Computed values

| compound | space group | case | functional | remark | result | experimental value |
|---|---|---|---|---|---|---|
| NaSc2BiO6 | R3, no. 146 | - | TM | doubtful | hole mass (harmonic mean over directions) 7.846 m_e | - |
| GaAl2PN2 | P3m1 | - | PET-OMAD-S (machine-learned potential) | - | lowest optical phonon at the zone centre (negative if imaginary) 126.8 cm⁻¹ | - |
| WMoRu$_3$Ag$_3$ | Amm2 | - | r2SCAN+SOC | - | volume 15.4 Å³ per atom | - |
| La$_3$Y$_3$Zn$_3$AlIn$_2$ | Imm2 | - | TM | - | density of states within about 0.4 eV of the Fermi level 0.760 states/eV per atom | - |
| HgZn$_4$SSe$_4$ | R3m | - | r2SCAN+SOC | - | mean electron effective mass 0.10 electron masses | - |
| Cs2Co4Se3S | Amm2 | - | GGA-PBEsol | without LO-TO splitting | highest zone-center phonon frequency 350 cm⁻¹ | - |
| Ba$_3$SrTa$_2$O$_9$ | P$\bar{3}$m1 | (10$\bar{1}$0) biaxial strain, ε = -1.2% | PET-OMat-S (machine-learned potential) | - | volume 15.8 Å³ per atom | unstrained Ba3SrTa2O9 (P63/mmc): volume = 16.34 Å³/atom (diffraction) |
| TiAu$_4$ | I4/m | - | optB88-vdW | - | density of states within about 0.2 eV of the Fermi level 0.756 states/eV per atom | - |
| MnGaF6 | R-3 | - | r²SCAN | - | volume 12.1 Å³ per atom | - |
| D03 triiron silicide | - | uniaxially strained by -3.6% along [110], zero transverse strain | MACE-MPA-0 (machine-learned potential) | - | energy relative to the unstrained cell 16.42 meV/atom; uniaxial stress, positive in tension -13.55 GPa | - |
| pseudobrookite-type aluminum titanate | - | +1.2% [010] uniaxial strain | r²SCAN | - | volume 10.2 Å³ per atom | - |
| TaCo2B4 | Immm | - | r²SCAN | - | density of states within about 0.2 eV of the Fermi level 0.252 states/eV per atom | - |
| Ni7Ag | Fm-3m | on the lattice of Pd7Ag | PBEsol+DMFT | - | computed band gap 0.00 eV | - |
| SnHfO3 | R3m | - | HSE | - | computed band gap 3.74 eV | - |
| Mn$_3$HgSe$_2$Te$_2$ | P3m1 | - | HSE | not the ground state | computed band gap 1.04 eV | - |
| MgYSn$_2$ | P4/mmm | - | HSE | - | formation energy -0.53 eV per atom | - |
| Ti3RhZn2 | P4mm | - | GGA-PBEsol | - | formation energy -0.38 eV per atom | - |
| RbPbIrH$_6$ | F$\bar{4}$3m | - | r²SCAN | without LO-TO splitting | highest zone-center phonon frequency 2016 cm⁻¹ | - |
| Ca2SrTi2O7 | I4/mmm | - | r2SCAN+D3(BJ) | - | lowest optical phonon at the zone centre (negative if imaginary) 62.78 cm⁻¹; mean electronic relative permittivity 4.940; long-wavelength refractive index (mean over directions) 2.223; birefringence (extraordinary less ordinary index) -0.015 | - |
| B$_2$NP | R3m | (0001) biaxial strain, ε = +1.5% | r²SCAN | - | lowest optical phonon at the zone centre (negative if imaginary) 199.8 cm⁻¹ | - |
| CaTa$_2$O$_6$ (calcium metatantalate) | P4/mmm | - | r2SCAN+rVV10 | - | volume 13.3 Å³ per atom | CaTa2O6 (Pnma): volume = 12.41 Å³/atom (diffraction) |
| inverse perovskite Ba$_3$PbO | - | - | revTPSS | - | volume 32.7 Å³ per atom | volume = 32.54 Å³/atom (diffraction) |
| LiIrTe2 | R-3m | - | GGA-PBEsol | doubtful | mean electronic relative permittivity 18.56; long-wavelength refractive index (mean over directions) 4.308 | - |
| chalcopyrite CuBS$_2$ | - | - | r²SCAN | - | computed band gap 1.96 eV | band gap = 3.61 eV (powder, UV-Vis diffuse reflectance) |
| Sc$_2$NiZn | Fm$\bar{3}$m | - | GGA-PBEsol | - | elastic Debye temperature 366.2 K | - |
| YGe$_3$ | Cmcm | +1% [010] uniaxial strain | r²SCAN | - | lattice constant a 4.014 Å; lattice constant b 21.32 Å; lattice constant c 3.888 Å; density 6.126 g/cm³; mean distance to the nearest neighbour 2.610 Å; shortest distance from Y to its first shell of neighbours 2.969 Å | - |
| WMoO$_6$ | R3m | - | MACE-MPA-0 (machine-learned potential) | - | lowest optical phonon at the zone centre (negative if imaginary) 19.30 cm⁻¹ | - |
| Mn$_4$AlC | I422 | - | HSE | without LO-TO splitting | highest zone-center phonon frequency 667 cm⁻¹ | - |
| KAsS2 | P-3m1 | - | AM05 | - | mean electron effective mass 0.21 electron masses | - |
| Cu$_2$SnSiO$_6$ | Pmm2 | - | LDA+U | not the ground state | mean electron effective mass 1.50 electron masses | - |
| MoCu3 | Pmm2 | - | GGA-PBEsol | - | resistivity at 300 K 36.0 μΩ cm | - |
| 3R-tungsten diselenide | R3m | (0001) biaxial strain, ε = +0.5% | vdW-DF2 | - | volume 23.6 Å³ per atom | unstrained WSe2 (P63/mmc): volume = 20.26 Å³/atom (diffraction) |